Computed values

Within r2SCAN meta-GGA, cubic Nb₁₅Sn [No. 221] is found to have a volume of 18 Å³ per atom. Within MACE-MPA-0 (machine-learned potential), orthorhombic Y₃Ni₄Ge₄ [No. 71] is found to have a volume of 17 Å³ per atom. Within WC, Pb2TeS [P4/mmm] is found to have a volume of 30 Å³ per atom. Within MACE-MPA-0 (machine-learned potential), NiCuAl [Imma] is found to have a volume of 13 Å³ per atom. cubic ThRhAs [No. 216] was studied in SevenNet-l3i5 (machine-learned potential), where its volume equals 23 Å³ per atom. Within GGA-PBEsol, tetragonal Cs₂MgGeS₄ [No. 121] is found to have a volume of 28 Å³ per atom. monoclinic ZrIr₃Ge₂Si₂ [No. 6] was studied in GGA-PBEsol, where its volume equals 16 Å³ per atom. Within r2SCAN meta-GGA, rhombohedral Sn₃Ge₁₂Si [No. 160] ((0001)-plane biaxial strain: -0.8%) is found to have a volume of 25 Å³ per atom. Experiment gives unstrained Mg4Ta2O9 (P-3c1) a volume of 10.82 Å³/atom (diffraction). corundum-type Mg₄Ta₂O₉ ((0001)-plane biaxial strain: -0.75%) was studied in r2SCAN meta-GGA, where its volume equals 11 Å³ per atom. AuAgBr5 [C2/m] (+1.6% biaxial strain in the (100) plane) was studied in r²SCAN+D3(BJ), where its volume equals 32 Å³ per atom. monoclinic HfMo₃N₄ [No. 12] was studied in vdW-DF-cx, where its volume equals 10 Å³ per atom. In experiments on CuGaS2 (I-42d), the volume is 18.75 Å³/atom (diffraction). Within GGA-PBEsol, CuGaS2 [R3m] is found to have a volume of 19 Å³ per atom. orthorhombic LaInHgTe₃ [No. 63] was studied in BEEF-vdW, where its volume equals 37 Å³ per atom. Within r2SCAN meta-GGA, orthorhombic Ir₂Co₃PtAl₂ [No. 47] ((001)-plane biaxial strain: +0.5%) is found to have a volume of 13 Å³ per atom. As measured, unstrained Ti3C2Si (P63/mmc) has a volume of 11.89 Å³/atom (diffraction). Ti3C2Si [P63/mmc] (+2% biaxial strain in the (10-10) plane) was studied in HSEsol, where its volume equals 12 Å³ per atom. Y4AuZn [P4/mmm] (+1.2% biaxial strain in the (001) plane) was studied in MACE-MPA-0 (machine-learned potential), where its volume equals 27 Å³ per atom. tetragonal VRu₂Ga [No. 123] was studied in r2SCAN meta-GGA, where its volume equals 13 Å³ per atom. Ba3SiS4O [R3m] (at 1.5 GPa) was studied in GGA-PBEsol, where its volume equals 26 Å³ per atom. As measured, AuY (Pm-3m) has a volume of 22.54 Å³/atom (diffraction). B2 AuY [No. 221] was studied in DFT-LDA, where its volume equals 22 Å³ per atom. Within GGA-PBEsol, orthorhombic Fe₃PtPd₄ [No. 47] is found to have a volume of 14 Å³ per atom. As measured, Sr2PbO4 (Pbam) has a volume of 15.47 Å³/atom (diffraction). monoclinic Sr₂PbO₄ [No. 14] was studied in GGA-PBEsol, where its volume equals 17 Å³ per atom. Within r2SCAN meta-GGA, Ti6Y2N [P-3m1] (at 1.5 GPa) is found to have a volume of 19 Å³ per atom. CaSiF6 [R-3] was studied in optPBE-vdW, where its volume equals 13 Å³ per atom. orthorhombic Y₄IrSe₃ [No. 65] was studied in r2SCAN meta-GGA, where its volume equals 25 Å³ per atom. Pb2CuO2ClBr [I4mm] was studied in GGA-PBEsol, where its volume equals 19 Å³ per atom. monoclinic InAl₂GaSb₃As [No. 6] ((001)-plane biaxial strain: -1%) was studied in SevenNet-l3i5 (machine-learned potential), where its volume equals 30 Å³ per atom. Within GGA-PBEsol, orthorhombic Pt₂CoPdNi₄Si₄ [No. 38] is found to have a volume of 12 Å³ per atom. Experimentally, unstrained TiO2 (Pbca) has a volume of 10.72 Å³/atom (diffraction). Within r2SCAN meta-GGA, brookite TiO₂ (under uniaxial strain of +0.75% in the [100] direction) is found to have a volume of 11 Å³ per atom. Within r2SCAN meta-GGA, RhBiTe [P213] (at 3 GPa) is found to have a volume of 23 Å³ per atom. Within GGA-PBEsol, tetragonal NbRh₂Zn [No. 139] is found to have a volume of 14 Å³ per atom. As measured, unstrained NbAs (I41md) has a volume of 17.39 Å³/atom (diffraction). NbAs [I41md] (-1.5% uniaxial strain along [110]) was studied in PET-OMat-S (machine-learned potential), where its volume equals 18 Å³ per atom. cubic LaLi₅ [No. 216] was studied in r²SCAN+SOC, where its volume equals 24 Å³ per atom.